At the PBEsol level, rhombohedral lithium metaantimonate (LiSbO$_{3}$) [R$\bar{3}$, no. 148] (in the unit cell of LiBiO$_{3}$) (remark: without LO-TO splitting) shows an ω$_{max}$(Γ) of 589 cm^-1. At the PBE level, fluorite-type cobalt disilicide [Fm$\bar{3}$m, no. 225] (remark: without LO-TO splitting) shows an ω$_{max}$(Γ) of 332 cm^-1. According to MACE-MPA-0+D3(BJ) (machine-learned potential), orthorhombic BiO$_{6}$Pb$_{2}$Sc [Imm2, no. 44] (remark: without LO-TO splitting) has an ω$_{max}$(Γ) of 715 cm^-1. According to GFN1-xTB (tight binding), rhombohedral ordered Sn$_{0.2}$Si$_{0.8}$C [R3m, no. 160] (at 3 GPa) (remark: without LO-TO splitting) has an ω$_{max}$(Γ) of 895 cm^-1. At the MACE-MPA-0 (machine-learned potential) level, tetragonal HfO$_{6}$Pb$_{2}$Zr [P4/mmm, no. 123] (remark: without LO-TO splitting) shows an ω$_{max}$(Γ) of 768 cm^-1. According to PBEsol, rhombohedral ScSe$_{2}$Tl [R$\bar{3}$m, no. 166] (remark: without LO-TO splitting) has an ω$_{max}$(Γ) of 264 cm^-1. According to PET-OMAD-S (machine-learned potential), trigonal Bi$_{2}$CaMg$_{2}$ [P$\bar{3}$m1, no. 164] (+1% (0001) biaxial strain) (remark: without LO-TO splitting) has an ω$_{max}$(Γ) of 227 cm^-1. At the PBEsol level, orthorhombic chromium monoboride (uniaxial strain ∥ [010]: +2%) (remark: without LO-TO splitting) shows an ω$_{max}$(Γ) of 842 cm^-1. At the r2SCAN level, tetragonal ordered Ca$_{0.5}$Sr$_{0.5}$O$_{2}$ [I422, no. 97] (uniaxial strain ∥ [001]: +3%) (remark: without LO-TO splitting) shows an ω$_{max}$(Γ) of 866 cm^-1. At the PBEsol level, trigonal MgPb$_{2}$Se$_{2}$Te [P$\bar{3}$m1, no. 164] (remark: without LO-TO splitting) shows an ω$_{max}$(Γ) of 211 cm^-1. At the PET-MAD-S 1.6 (machine-learned potential) level, In2Ga2P3Sb [Pm] (remark: without LO-TO splitting) shows an ω$_{max}$(Γ) of 336 cm^-1. At the optB88-vdW level, trigonal CdHgSSe [P3m1, no. 156] (-3% biaxial strain in (0001), no Poisson relaxation) (remark: without LO-TO splitting) shows an ω$_{max}$(Γ) of 266 cm^-1. According to GFN1-xTB (tight binding), rhombohedral HfN$_{4}$V$_{3}$ [R$\bar{3}$m, no. 166] (remark: doubtful: it relaxed to a cell whose proportions differ from the given one's by over 8%; without LO-TO splitting) has an ω$_{max}$(Γ) of 477 cm^-1. According to MACE-MPA-0 (machine-learned potential), a nanosheet of MoSeTe (under an in-plane biaxial strain of +1.2%) (remark: without LO-TO splitting) has an ω$_{max}$(Γ) of 299 cm^-1. According to PET-OMAD-S (machine-learned potential), Cs2SnPbI6 [P4/m] (remark: without LO-TO splitting) has an ω$_{max}$(Γ) of 109 cm^-1. According to r2SCAN+D3(BJ), rhombohedral arsenic(III) iodide (AsI$_{3}$) [R$\bar{3}$, no. 148] (remark: without LO-TO splitting) has an ω$_{max}$(Γ) of 206 cm^-1. In the lab, it shows a highest zone-centre phonon of 216 cm⁻¹ (solid-state vibrational spectra).